First-principles data

formula	space group	system	theory	remark	largest on-site spin moment [Bohr magnetons]	observed
MgNi₂O₄	I4₁/a	-	rSCAN	-	0.850	-
Cu2AlInF8	Immm	-	r2SCAN meta-GGA	-	0.048	-
SrTaNO₂	C2/m	neutral Ta-site vacancy (site 2 of 3), 40-atom cell	DFT (PBEsol)	-	0.801	-
CaMn₂Si₄O₁₂	C2	-	HSE06 hybrid DFT	-	3.332	-
(110)-oriented InCo surface	Pm3̄m	8.7 Å film	DFT (PBEsol)	doubtful	0.626	-
MnP₂O₆	P3̄1m	-	LDA+U	-	4.628	-
Mn3Sn	P63/mmc	-	vdW-DF-C09	-	1.643	ordered moment = 3 μB (for Mn, by neutron diffraction)
sodalite-type MgO	-	neutral H at an interstitial site, 24-atom cell	mBJ	-	0.023	-
stranskiite (CuZn₂As₂O₈)	-	(001) surface plane, 18.8 Å film	PBE+D3(BJ)	-	0.704	-
MnCl₃	P3₂12	two-dimensional crystal, 2 layers	HSE06 hybrid DFT	not the ground state	3.724	-
(110)-oriented Cs₂NiO₂ surface	I4/mmm	12.3 Å film	PBE+U	-	1.433	-
K2MnV2O7	P-421m	-	LAK	-	4.313	-
(100)-oriented FeAlF₅ surface	Immm	5.4 Å film	DFT (PBEsol)	-	3.352	-
TiNbO4	I-4m2	-	DFT (PBEsol)	-	0.305	-
CdCl2-type CoCl₂	R3̄m	two-dimensional crystal, 3 layers	DFT-LDA	-	2.451	-
ZnCr₂O₄	I4₁/amd	-	PBEsol+U	-	2.783	-
Zr₃GeO₈	I4̄2m	neutral Zr-site vacancy (8-fold site), 24-atom cell	DFT (PBE)	-	0.348	-
polar orthorhombic HfO₂	Pca2₁	neutral Hf-site vacancy, 24-atom cell	AM05	-	0.766	-
stibiocolumbite (SbNbO₄)	-	neutral native Nb interstitial, 48-atom cell	r2SCAN meta-GGA	doubtful	0.280	-
PbVO₃	P4mm	-	DFT (PBEsol)	-	0.889	-
BaMgMnO₃	C2	-	DFT (PBE)	-	4.202	-
(101̄0)-oriented EuIn₂Bi₂ surface	P3̄m1	13.9 Å film	DFT (PBEsol)	-	6.852	-
MnZn4Se5	Cm	-	DFT-LDA	-	4.720	-
M'-type YTaO₄	-	neutral Li at an interstitial site, 24-atom cell	RPBE	-	0.264	-